Calculated properties

Ti3Pd [Pm-3n]
functional: PET-MAD-S 1.6 (machine-learned potential)
energy of formation: -0.4 eV per atom

CoPd8 [I4/mmm]
functional: HSE06
volume: 15 Å³ per atom

cubic Sc₄Au₄SnGe₃ [P4̄3m]
functional: PBEsol
calculated band gap: 0.3 eV

monoclinic Fe₂Pd₃Ni [C2/m]
functional: r2SCAN
net moment: 1.4 μB per atom

hexagonal ZrPtIn [P6̄2m]
functional: r2SCAN
remark: without LO-TO splitting
top optical phonon: 206 cm⁻¹

In2PAs [R3m]
functional: PBEsol
lowest optical phonon at the zone centre (negative if imaginary): 36.29 cm⁻¹

monoclinic Lu₃HfPd₄ [Cm], +0.8% uniaxial deformation along [001]
functional: r2SCAN
calculated band gap: 0.0 eV

NbTaMo4 [Cmm2]
functional: r2SCAN
resistivity at 300 K: 6 μΩ cm

RbLiHgTe2 [I-4m2]
functional: PBEsol+D3(BJ)
calculated band gap: 0.7 eV

trigonal K₂AlO₂F [P3̄m1]
functional: LDA
calculated smallest direct gap: 4.427 eV

SnZn4S5 [Imm2], on the lattice of SnZn4Se5
functional: PBEsol
remark: doubtful: the cells may differ in a second way, such as a distortion that only some of them made, so their differences needn't come from the stated change; without LO-TO splitting
top optical phonon: 279 cm⁻¹

trigonal V₃MoS₅Se₃ [P3m1]
functional: optB86b-vdW
calculated band gap: 0.0 eV

4H-SiC [P63mc], started as P63mc
functional: PBEsol
remark: without LO-TO splitting
top optical phonon: 906 cm⁻¹
measured: SiC (3-layer polytype, F-43m): highest zone-centre phonon = 795 cm⁻¹ (Raman)

orthorhombic Au₃Ag₄ [Immm], +1.2% uniaxial deformation along [010]
functional: SOGGA
calculated band gap: 0.0 eV

cubic ordered Zr₀.₅Hf₀.₅Zn₂ [F4̄3m]
functional: SCAN+rVV10
remark: doubtful: it includes the strain energy of another functional's geometry
energy of formation: -0.3 eV per atom

tetragonal SrMgZnN₂ [I4mm]
functional: HSE06
lattice constant a: 3.618 Å
lattice constant c: 12.37 Å
density: 4.211 g/cm³
mean distance to the nearest neighbour: 2.000 Å
mean distance from Mg to its 5 nearest neighbours: 2.500 Å

monoclinic ScInAl₂N₄ [P2/m]
functional: r2SCAN
remark: doubtful
hole mass (harmonic mean over directions): 0.577 m_e

triclinic SiAsS [P1̄], +1.2% uniaxial deformation along [100]
functional: HSE06+D3
calculated band gap: 2.0 eV

trigonal NaCaLaF₆ [P3]
functional: PBEsol
remark: without LO-TO splitting
top optical phonon: 402 cm⁻¹

HP1-SiS2 [P21/c], +0.8% uniaxial strain along [010]
functional: rVV10
lowest optical phonon at the zone centre (negative if imaginary): 80.27 cm⁻¹

Ta2Nb3VC6 [P3m1]
functional: r2SCAN
volume: 11 Å³ per atom

tetragonal Sr₂Fe₂OS₂Cl₂ [I4/mmm], uniaxial ε_[001] = +2%, ε⊥ = 0
functional: r2SCAN+SOC
density of states within about 0.2 eV of the Fermi level: 0.321 states/eV per atom
largest spin moment on one atom: 3.577 μB
largest orbital moment on one atom, in size: 0.041 μB

trigonal LaH₂I [P3̄m1]
functional: r2SCAN+D3(BJ)
remark: doubtful: two programs disagree under rVV10
hole mass (harmonic mean over directions): 1.478 m_e

monoclinic MgHg₂ZnTeS₃ [Cm]
functional: PBEsol
energy of formation: -0.6 eV per atom

trigonal Ti₃CN₂ [P3̄m1]
functional: mBEEF
remark: doubtful: it includes the strain energy of another functional's geometry
energy of formation: -1.6 eV per atom

tetragonal TiNb₂Mn₃ [P4/mmm], +0.5% uniaxial deformation along [100]
functional: PBEsol+DMFT
largest lasting moment of a d shell in the paramagnet: 0.284 μB
largest instantaneous moment of a d shell: 1.887 μB
mass enhancement of the quasiparticles: 1.357

tetragonal ZrWCoSi₂ [I4̄m2]
functional: HSE06
remark: doubtful
lowest optical phonon at the zone centre (negative if imaginary): 128.6 cm⁻¹

rhombohedral LaPt₂Al [R3̄m]
functional: rSCAN
remark: doubtful: it includes the strain energy of another functional's geometry
energy of formation: -1.2 eV per atom

rhombohedral Sc₂PbSb [R3̄m]
functional: OFR2
energy of formation: -0.7 eV per atom

trigonal Ba₂SrSb₂ [P3̄m1]
functional: r2SCAN
hole mass (harmonic mean over directions): 0.331 m_e

orthorhombic Sc₂GaN₃ [Pmmm]
functional: PBEsol
elastic Debye temperature: 783.4 K

rhombohedral CGe₂Si₇ [R3m]
functional: PBEsol
bulk modulus: 95 GPa